Computed values

Within r2SCAN, a neutral N vacancy in Y6In2N (Fm-3m) (N-rich) is found to have a formation energy of 3.98 eV.
tetrasodium orthosilicate (#2) was studied in r2SCAN+rVV10, where its volume equals 12.5 Å³/atom. In the lab, it shows a volume of 12.71 Å³/atom (diffraction).
A Cu interstitial (Cu_i) in iron aluminum silicide Fe3Al2Si3 (#2) was studied in r2SCAN, against HSE06's band edges, where its defect's donor level, below the conduction-band bottom equals 0.51 eV and its defect's deepest level, from the nearer band edge equals 0.49 eV.
Within r2SCAN, SmTiO3Cl (#12) (remark: 4f moments left out) is found to have a magnetic moment of 0.00 μB/atom.
PtIn8(PF6)7F6 (#1) was studied in r2SCAN, where its volume equals 15.0 Å³/atom.
Within r2SCAN, a (10-10) slab of intermetallic SrPd2Ag3 (#191) is found to have a surface energy of 1.05 J/m2.
the sodium copper indium sulfide NaCuIn2S4 (#82) was studied in HSE06, where its magnetic moment equals 0.00 μB/atom.
Within r2SCAN+rVV10, K2NiF4-type Rb2MgF4 is found to have a bulk modulus of 52 GPa.
Within r2SCANh, Ba3BiN (P63/mmc) is found to have a calculated band gap of 1.59 eV.
Within HSE06, SbSiTe3 (R-3) is found to have a calculated least direct gap of 0.98 eV and a calculated band gap with spin-orbit coupling of 0.71 eV. Measurements on it find a band gap of 0.6 eV (powder, optical absorption edge).
cubic ZrO2 (Fm-3m) (no spin) was studied in r2SCAN, where its density equals 6.21 g/cm³ and its cohesive energy equals 7.46 eV/atom. In experiments on ZrO2 (cubic, Fm-3m), the density is 5.9 g/cm³ (stabilised with CaO). In experiments on ZrO2 (phase not stated), the cohesive energy is 7.573 eV per atom (heats of formation).
Within revTPSS, a H interstitial (H_i) in intermetallic Nb2WMo (#71) (remark: in a cell of 8 atoms) is found to have a binding energy of one added H atom of -0.08 eV and a volume that one added H atom takes up of 3.3 Å³.
β-beryllia was studied in HSE06 with spin-orbit coupling where it matters, at 300 K, where its density-of-states mass of the holes in HSE06 equals 3.43 mₑ.
the titanium niobium telluride TiNb2Te6 (#12) was studied in r2SCAN+D4, where its exfoliation energy equals 18.5 meV/Å² and its exfoliation energy without the dispersion term equals 6.04 meV/Å².
Within r2SCAN, the titanium niobium carbide Ti2NbC2 (#15) is found to have a density of 5.63 g/cm³, an energy above competing phases of 62 meV/atom, a cohesive energy of 6.98 eV/atom and a states at Fermi level of 0.45 per eV per atom.
the magnesium vanadium oxide MgV4O8 (#44) was studied in r2SCAN+U, where its calculated least direct gap equals 0.80 eV.